Calculated properties

formula & symmetry & case & functional & remark & result & experimental value \\
\hline
W & Pm-3n & - & AM05 & doubtful & N(E) within ~0.2 eV of E$_{F}$ 0.361 states/eV per atom & - \\
ordered RuGe$_{0.4}$Si$_{0.6}$ & P4/mmm, tetragonal & - & r2SCAN+rVV10 & - & N(E) within ~0.2 eV of E$_{F}$ 0.142 states/eV per atom & - \\
L12 Mn3Ge & Pm-3m & +1% biaxial strain in the (001) plane & mBEEF & doubtful: the cells may be in different spin or electronic states, so their differences needn't come from the stated change & N(E) within ~0.2 eV of E$_{F}$ 0.714 states/eV per atom; average band velocity magnitude at E$_{F}$ 1.739 10⁵ m/s; spin polarization P close to the Fermi level -76.09 %; highest spin magnetic moment among all atomic sites 2.695 μB; energy difference ΔE with respect to the unstrained lattice -1.738 meV per atom; average in-plane stress (σ$_{xx}$ + σ$_{yy}$)/2 (tensile > 0) -0.693 GPa & unstrained Mn3Ge (Pm-3m): ordered moment 0.87 μB (powder, for Mn, saturation magnetisation per Mn) \\
Ni2InSn & P63/mmc & - & hybrid DFT (HSE06) & - & N(E) within ~0.2 eV of E$_{F}$ 0.252 states/eV per atom & - \\
Sc4Zn3Al & R-3m & - & hybrid DFT (HSE06) & - & N(E) within ~0.2 eV of E$_{F}$ 0.529 states/eV per atom & - \\
Ag$_{4}$Al$_{3}$ & Immm, orthorhombic & +2% biaxial strain in the (001) plane, other dimensions held & r2SCAN+SOC & - & N(E) within ~0.2 eV of E$_{F}$ 0.262 states/eV per atom & - \\
HfTiN2 & Pmmn & - & AM05 & - & N(E) within ~0.2 eV of E$_{F}$ 0.362 states/eV per atom & - \\
Bi (elemental bismuth) & I4/mmm, tetragonal & - & DFT (PBEsol) & - & N(E) within ~0.2 eV of E$_{F}$ 0.705 states/eV per atom; average band velocity magnitude at E$_{F}$ 12.83 10⁵ m/s; elastic stiffness coefficient c$_{11}$ 93.14 GPa; elastic stiffness coefficient c$_{12}$ 32.44 GPa; elastic stiffness coefficient c$_{13}$ 56.30 GPa; elastic stiffness coefficient c$_{33}$ 58.00 GPa & - \\
β-CuPd & - & at 4 GPa & MS-B86bl & - & N(E) within ~0.2 eV of E$_{F}$ 1.001 states/eV per atom; average band velocity magnitude at E$_{F}$ 3.150 10⁵ m/s & - \\
Al$_{2}$BP$_{3}$ & Immm, orthorhombic & - & DFT (PBEsol) & doubtful: it relaxed to a cell whose proportions differ from the given one's by over 8% & N(E) within ~0.2 eV of E$_{F}$ 0.319 states/eV per atom & - \\
Ba2NiCd & R3m & - & DFT (PBEsol) & - & N(E) within ~0.2 eV of E$_{F}$ 0.839 states/eV per atom; average band velocity magnitude at E$_{F}$ 3.069 10⁵ m/s; G$_{Hill}$ 4.08 GPa; VRH Young's modulus 11.35 GPa; elastic stiffness coefficient c$_{11}$ 33.54 GPa; elastic stiffness coefficient c$_{12}$ 28.14 GPa & - \\
Ni$_{4}$PdW & F-43m, cubic & - & MS-PBEl & - & N(E) within ~0.2 eV of E$_{F}$ 0.807 states/eV per atom & - \\
Ir3Ga2Al & P4/mmm & - & DFT (LDA) & doubtful: the average over energy may be far from the value at the Fermi level itself, and can even change the other way & N(E) within ~0.2 eV of E$_{F}$ 0.370 states/eV per atom & - \\
AlFe$_{4}$GaSn$_{2}$ & Pmmm, orthorhombic & - & PBEsol+SOC & - & N(E) within ~0.2 eV of E$_{F}$ 0.928 states/eV per atom; highest spin magnetic moment among all atomic sites 0.373 μB; largest orbital moment magnitude on any atom 0.023 μB & - \\
Ir$_{3}$Ru & I4/mmm, tetragonal & - & r2SCAN+SOC & - & N(E) within ~0.2 eV of E$_{F}$ 0.889 states/eV per atom; average band velocity magnitude at E$_{F}$ 6.225 10⁵ m/s & - \\
AgSb2Sn & P4mm & - & SCAN & - & N(E) within ~0.2 eV of E$_{F}$ 0.514 states/eV per atom; average band velocity magnitude at E$_{F}$ 8.949 10⁵ m/s & - \\
Mo$_{3}$Ru & P4/mmm, tetragonal & on the lattice of Ta3Ru & DFT (LDA) & - & N(E) within ~0.2 eV of E$_{F}$ 1.269 states/eV per atom; average band velocity magnitude at E$_{F}$ 3.151 10⁵ m/s & - \\
C$_{2}$Nb$_{4}$PSi & P-6m2, hexagonal & - & SCAN & - & N(E) within ~0.2 eV of E$_{F}$ 0.325 states/eV per atom & - \\
Cu$_{2}$NiSr & R3m, rhombohedral & - & MGGAC & - & N(E) within ~0.2 eV of E$_{F}$ 0.450 states/eV per atom; average band velocity magnitude at E$_{F}$ 5.498 10⁵ m/s & - \\
N$_{3}$ScZr$_{2}$ & P-3m1, trigonal & - & hybrid DFT (HSE06) & - & N(E) within ~0.2 eV of E$_{F}$ 0.222 states/eV per atom & - \\
Mg$_{5}$Sn$_{2}$Ti & C222, orthorhombic & on the lattice of Mg5TiAl2 & hybrid DFT (HSE06) & - & N(E) within ~0.2 eV of E$_{F}$ 0.356 states/eV per atom; spin polarization P close to the Fermi level -8.19 %; highest spin magnetic moment among all atomic sites 1.458 μB & - \\
CdYAl & P63/mmc & - & HSEsol+SOC & - & N(E) within ~0.2 eV of E$_{F}$ 0.463 states/eV per atom & - \\
AgPtY$_{2}$ & Fm-3m, cubic & - & r2SCAN+SOC & - & N(E) within ~0.2 eV of E$_{F}$ 0.617 states/eV per atom; average band velocity magnitude at E$_{F}$ 5.256 10⁵ m/s & - \\
Nb$_{2}$Ru & P-3m1, trigonal & on the lattice of Hf2Ru & r2SCAN+rVV10 & - & N(E) within ~0.2 eV of E$_{F}$ 0.444 states/eV per atom & - \\
Ag$_{4}$CaPd & F-43m, cubic & +0.5% biaxial strain in the (111) plane & DFT (PBEsol) & - & N(E) within ~0.2 eV of E$_{F}$ 0.262 states/eV per atom; energy difference ΔE with respect to the unstrained lattice 0.447 meV per atom; average in-plane stress (σ$_{xx}$ + σ$_{yy}$)/2 (tensile > 0) 0.769 GPa & - \\
Ga$_{2}$PtSiSr & I4mm, tetragonal & - & optB88-vdW & - & N(E) within ~0.2 eV of E$_{F}$ 0.418 states/eV per atom & - \\
AgInSc$_{2}$ & P4/mmm, tetragonal & at 1 GPa & revTPSS & - & N(E) within ~0.2 eV of E$_{F}$ 0.854 states/eV per atom; average band velocity magnitude at E$_{F}$ 2.961 10⁵ m/s & - \\
Sc$_{4}$SiZn$_{3}$ & R-3m, rhombohedral & - & hybrid DFT (HSE06) & - & N(E) within ~0.2 eV of E$_{F}$ 0.470 states/eV per atom & - \\
SnTi$_{2}$V & Ama2, orthorhombic & - & OFR2 & - & N(E) within ~0.2 eV of E$_{F}$ 1.583 states/eV per atom & - \\
LaTi$_{2}$Zn & P4/mmm, tetragonal & - & DFT (LDA) & doubtful & N(E) within ~0.2 eV of E$_{F}$ 0.980 states/eV per atom & - \\
N$_{5}$Nb$_{3}$V$_{2}$ & P-6m2, hexagonal & - & WC & - & N(E) within ~0.2 eV of E$_{F}$ 0.163 states/eV per atom & - \\
CoNiSc$_{2}$Zn$_{2}$Zr$_{2}$ & I4mm, tetragonal & at 8 GPa & WC & doubtful: the average over energy may be far from the value at the Fermi level itself, and can even change the other way & N(E) within ~0.2 eV of E$_{F}$ 0.812 states/eV per atom & - \\